Simulation summary

## Rb2InScS4 in P-3m1
DFT-HSE06 results
ΔH_f: -1.5 eV per atom

## tetragonal CaAuPtGe₂ in I4̄m2
PET-OMAD-S (machine-learned potential) results
elastic stiffness c44: 20.46 GPa
ν_VRH: 0.417
polycrystalline P-wave velocity: 3.440 km s⁻¹
isotropic aggregate V_S: 1.301 km s⁻¹
θ_D from the mean sound velocity: 164.1 K

## tetragonal ordered Mg₀.₂₅Cd₀.₇₅S in I4̄2m
DFT-r2SCAN results
calculated band gap: 2.1 eV

## tetragonal Cs₂SeI₄ in I4/mmm, +1.2% biaxial strain in the (001) plane
DFT-HSE06 results
calculated smallest valence-to-conduction band gap at the same k-point: 2.638 eV
E_strain: 0.492 meV/atom
mean in-plane stress σ_∥ (positive = tensile): 0.124 GPa

## CaO (calcia)
DFT (LDA) results
V/N: 13 Å^3/atom
measured: volume 13.92 Å³/atom (298 K, diffraction)

## MnPdPt2O6 in Cmmm
r²SCAN+rVV10 results
remark: not the ground state
V/N: 11 Å^3/atom

## cubic CaLaAg₂ in Fm3̄m
DFT-r2SCAN results
ΔH_f: -0.3 eV per atom

## Na2SnTeO6 in R3
r²SCAN+D3(BJ) results
average high-frequency dielectric constant: 3.094
direction-averaged n(0): 1.759
birefringence (n_e − n_o): -0.198

## CdZn2SSe2 in Cm
TASK results
electron effective mass: 0.18 mₑ

## tetragonal Nb₂RhSi₂ in P4/mbm
DFT-PBEsol results
remark: without LO-TO splitting
ω_max(Γ): 471 cm-1

## MgZrIrTl in F-43m
GW (G0W0@PBE) results
calculated smallest valence-to-conduction band gap at the same k-point: 1.112 eV

## tetragonal HfTi₂Au in P4/mmm
DFT-r2SCAN results
crystal density: 10.70 g cm⁻³
average distance from each atom to its closest neighbor: 2.882 Å
lattice parameter a: 3.052 Å
cell length c: 7.856 Å
mean distance d_avg of the 12 nearest atoms from the Ti site: 2.963 Å

## monoclinic ordered InP₀.₅Sb₀.₅ in C2/m
PET-OMAD-S (machine-learned potential) results
ΔH_f: 0.0 eV per atom

## rhombohedral ordered Mg₀.₈Zn₀.₂O in R3̄m
DFT-r2SCAN results
lattice parameter a: 2.979 Å
cell length c: 36.46 Å
crystal density: 4.313 g cm⁻³
average distance from each atom to its closest neighbor: 2.100 Å
shortest bond length from Mg to its first coordination sphere: 2.088 Å
first-shell Mg bond distance (max.): 2.103 Å

## trigonal RbCaSbCl₆ in P312
DFT-PBEsol results
lowest zone-centre optic mode frequency (negative when imaginary): 31.03 cm-1

## Sc2Ru3Sn in P-3m1
DFT-PBEsol results
calculated band gap: 0.0 eV